{"formula": "dolerophanite (copper oxysulfate)", "measured": "formation enthalpy -917 kJ/mol (powder, 298.15 K, HCl solution calorimetry)", "xc": "RPBE", "formation energy [eV/atom]": -0.77}
{"formula": "europium manganite", "sg": "#62", "xc": "r2SCAN+U", "elastic constant C33 [GPa]": 286, "elastic constant C44 [GPa]": 96.3, "elastic constant C66 [GPa]": 105}
{"formula": "Ag2Nb(S2)(P2S6)", "sg": "Pnma", "measured": "volume 20.92 Å³/atom (diffraction)", "xc": "PBE", "volume [Å³/atom]": 22.3}
{"formula": "ZnCr2O4", "sg": "Fd-3m", "xc": "AM05", "isotropic shear modulus [GPa]": 60.3, "isotropic Young's modulus [GPa]": 164, "isotropic Poisson's ratio": 0.357, "elastic constant C11 [GPa]": 261, "elastic constant C12 [GPa]": 155, "elastic constant C13 [GPa]": 155}